- hexagonal Zr6SiSb2 in P-62m, #189: DFT-PBEsol (remark: without LO-TO splitting) highest optical phonon frequency at Γ 422 cm⁻¹
- rhombohedral Co3Fe2 in R-3m, #166: EAM (force field) cell volume per atom 11.3 Å3/atom
- trigonal Al3In3Sb4As2 in P3m1, #156: PET-OMat-S (machine-learned potential) elastic tensor component C44 21.35 GPa, VRH Poisson's ratio 0.277, Vickers hardness H_V from an empirical formula 3.582 GPa, longitudinal sound velocity v_l (polycrystalline) 4.019 km/s, polycrystalline shear wave velocity 2.233 km/s, Debye temperature from elastic constants 236.0 K
- Pd5Ag2S in I4mm: DFT (r2SCAN) bulk modulus B_0 121 GPa
- tetragonal Ru2MoNb3 in P4/mmm, #123, under biaxial strain of +1% in the (001) plane: hybrid DFT (HSE06) density of states N(E) averaged over approximately E_F ± 0.2 eV 0.449 states/eV per atom
- triclinic C6H10Cl4N4Pt in P-1, #2, pressurized to 1 GPa: r²SCAN+rVV10 cell volume per atom 11.5 Å3/atom; vs experiment: C6H10Cl4N4Pt (P-1) at ambient pressure: volume = 12.15 Å³/atom (293 K, diffraction)
- trigonal NbHf3C2Si2 in P3m1, #156, +3% axial strain in the [1-100] direction: TM density of states N(E) averaged over approximately E_F ± 0.2 eV 0.432 states/eV per atom
- L12 Ni3Ge in Pm-3m, at 9 GPa: WC density of states N(E) averaged over approximately E_F ± 0.4 eV 0.641 states/eV per atom
- SbN9 in R-3: rev-vdW-DF2 energy at which optical absorption first reaches 10 per micrometre 3.343 eV, reflectivity at 589 nm 18.90 %, real part of the complex refractive index at 589 nm 2.538, imaginary refractive index (589 nm) 0.000, real part of the complex refractive index at 193 nm 0.950, imaginary refractive index (193 nm) 1.964
- monoclinic MoNb2TaC4 in Cm, #8, [100], [010] shear strain component = +5.4%: DFT (r2SCAN) density of states N(E) averaged over approximately E_F ± 0.2 eV 0.267 states/eV per atom, strain energy E_s 24.50 meV/atom, σ_shear 13.10 GPa
- rhombohedral Al4CuCoW2 in R-3m, #166: DFT (r2SCAN) density of states N(E) averaged over approximately E_F ± 0.2 eV 0.610 states/eV per atom
- tetragonal PdTa4 in I4/m, #87: DFT (r2SCAN) density of states N(E) averaged over approximately E_F ± 0.2 eV 0.821 states/eV per atom
- tetragonal ordered ZnSn0.5Si0.5Bi2 in I-4, #82: optPBE-vdW cell volume per atom 34.3 Å3/atom
- rhombohedral ReF6 in R-3, #148, pressurized to 2 GPa: rVV10 density of states N(E) averaged over approximately E_F ± 0.2 eV 0.987 states/eV per atom, DOS spin polarization near E_F 99.94 %, max. atomic spin moment m_s 0.544 μB
- tetragonal NbVZrSb in I4/mmm, #139: DFT-PBEsol density of states N(E) averaged over approximately E_F ± 0.2 eV 0.844 states/eV per atom, Hill shear modulus 47.53 GPa, polycrystalline Young's modulus (Hill) 128.2 GPa, elastic tensor component C11 237.9 GPa, elastic tensor component C12 92.15 GPa, elastic tensor component C13 91.33 GPa
- trigonal CrCuRb2I6 in P-3m1, #164: PBEsol+DMFT largest screened d-shell local moment in the paramagnetic phase 3.371 μB, largest instantaneous d-shell magnetic moment 3.546 μB